PET-OMat-S (machine-learned potential) run on Ta3CrMo2 (space group P4/mmm) finished: G_VRH = 58.16 GPa, E_VRH = 160.2 GPa, elastic constant C11 = 337.8 GPa, elastic constant C12 = 154.4 GPa, elastic constant C13 = 159.6 GPa, elastic constant C33 = 340.9 GPa
DFT-PBEsol run on PdPtNi2GeSi (space group P4mm), -1.6% uniaxial strain along [110] finished: lowest zone-center optical phonon frequency (negative if imaginary) = 91.76 1/cm
r2SCAN+D3(BJ) run on As2OSe2 (space group P21) finished: density = 4.891 g/cc, mean NN distance = 2.154 angstrom, a-axis length = 5.615 angstrom, cell parameter along the b axis = 4.394 angstrom, length of lattice vector c = 9.053 angstrom, β angle of the conventional unit cell = 100.2 °
DFT-r2SCAN run on Ag4TeS7 (space group P1), +3.6% biaxial strain in the (001) plane, other dimensions held finished: mean NN distance = 2.327 angstrom, min. Te–1NN distance = 2.357 angstrom, maximum distance from Te to its first-shell neighbors = 2.415 angstrom
PBEsol+DMFT run on HfMnAu4 (space group C2/m) finished: calculated band gap E_g = 0.0 eV
DFT-HSE06 run on HfNbRuZn (space group I4/mmm), +3.38% shear strain between [001] and [110] (remark: without LO-TO splitting) finished: ω_max(Γ) = 221 1/cm
PET-MAD-S 1.6 (machine-learned potential) run on BaSrAuSb (space group F-43m) finished: lowest zone-center optical phonon frequency (negative if imaginary) = 46.82 1/cm
DFT-PBEsol run on CdAlPSe (space group R3m) finished: calculated band gap E_g = 1.4 eV
Stillinger-Weber (force field) run on Zn5S3SeTe (space group R3m), +3% biaxial strain in the (10-10) plane finished: lowest zone-center optical phonon frequency (negative if imaginary) = 40.83 1/cm
DFT-PBEsol run on Na4GaBr5 (space group I4/m) finished: lowest zone-center optical phonon frequency (negative if imaginary) = 36.51 1/cm, one-third of the trace of the high-frequency dielectric tensor = 3.676, orientationally averaged refractive index in the long-wavelength limit = 1.917, birefringence (n_e − n_o) = 0.137
DFT-PBEsol run on Zr2FeAl3 (space group R-3m) finished: calculated band gap E_g = 0.0 eV
optB88-vdW run on Cu3Ag3Al2 (space group P-62m) finished: average DOS within approximately ±0.2 eV of the Fermi level = 0.225 states/eV per atom
DFT-r2SCAN run on Fr2KLuI6 (space group Fm-3m) finished: one-third of the trace of the high-frequency dielectric tensor = 3.152, orientationally averaged refractive index in the long-wavelength limit = 1.775, birefringence (n_e − n_o) = 0.000
DFT (LDA) run on 10H-silicon carbide (space group P3m1), +0.5% biaxial strain in the (10-10) plane finished: calculated smallest direct gap = 3.133 eV [expt.: unstrained SiC (cubic, F-43m): smallest direct gap 6.0 eV (300 K)]
PBEsol+SOC run on Cr2Se3 (space group R-3c) finished: calculated band gap E_g = 0.0 eV
DFT-r2SCAN run on Nb6PdPt (space group Pm-3) finished: polycrystalline P-wave velocity = 5.589 km s⁻¹, isotropic aggregate V_S = 2.887 km s⁻¹, Debye temperature (elastic) = 372.3 K
DFT-PBEsol run on K3ScCl6 (space group R-3), +2.4% uniaxial strain along [0001], other dimensions held (remark: without LO-TO splitting) finished: ω_max(Γ) = 280 1/cm
mBEEF run on Sr2Pb4Te5S (space group C2/m) finished: hole eff. mass (directional harmonic avg.) = 0.194 m₀
HSE06+BSE run on θ-aluminum oxide, -1% uniaxial strain along [010] finished: lowest direct exciton binding energy = 0.554 eV, lowest dipole-allowed exciton energy = 6.369 eV, n(589 nm) with excitonic effects = 1.772 [expt.: unstrained Al2O3 (R-3c): exciton binding 0.13 eV (from a model of the critical points, by vacuum ultraviolet spectroscopy); unstrained Al2O3 (α (corundum), R-3c): refractive index 1.765 (at 589 nm, single value)]
DFT-r2SCAN run on ScTiCu4GeAl (space group P4/mmm) finished: average DOS within approximately ±0.2 eV of the Fermi level = 0.333 states/eV per atom
PET-OMat-S (machine-learned potential) run on CuHg2GaTe3S (space group Cm) finished: cell volume per atom = 30 A^3/atom
DFT-HSE06 run on SrMgScPt2 (space group F222) finished: calculated band gap E_g = 0.0 eV
MACE-MPA-0 (machine-learned potential) run on Ti2TaAl3 (space group Pmmm) finished: formation energy per atom = -0.4 eV per atom
DFT-HSE06 run on AlScIrPt (space group F-43m) finished: average DOS within approximately ±0.2 eV of the Fermi level = 0.481 states/eV per atom, average band velocity magnitude at E_F = 6.160 10⁵ m/s
DFT-HSE06 run on HfCrSi2C4 (space group P3m1) finished: maximum atom-resolved spin moment = 2.071 μ_B
WC run on SnGe (space group Pmma), at 4 GPa finished: average DOS within approximately ±0.2 eV of the Fermi level = 0.078 states/eV per atom
DFT-PBEsol run on TiNi2Si2 (space group I4/mmm) finished: average DOS within approximately ±0.2 eV of the Fermi level = 0.772 states/eV per atom, G_VRH = 67.52 GPa, E_VRH = 180.1 GPa, elastic constant C11 = 221.1 GPa, elastic constant C12 = 140.3 GPa, elastic constant C13 = 155.7 GPa
SevenNet-l3i5 (machine-learned potential) run on Zr3As2O3 (space group Cmcm) finished: lowest zone-center optical phonon frequency (negative if imaginary) = -243.5 1/cm
DFT-r2SCAN run on NbMoGe2Si2 (space group Amm2) finished: average DOS within approximately ±0.2 eV of the Fermi level = 0.286 states/eV per atom
PET-OMAD-S (machine-learned potential) run on SrMo2Si2C (space group P4/mmm), +3.6% shear strain between [100] and [001] (remark: without LO-TO splitting) finished: ω_max(Γ) = 590 1/cm
r2SCAN+D3(BJ)-ATM run on KLaTi2O6 (space group C2/m) (remark: without LO-TO splitting) finished: ω_max(Γ) = 838 1/cm
SevenNet-0 (machine-learned potential) run on ZrRuNiSi2 (space group I-4m2) finished: formation energy per atom = -0.8 eV per atom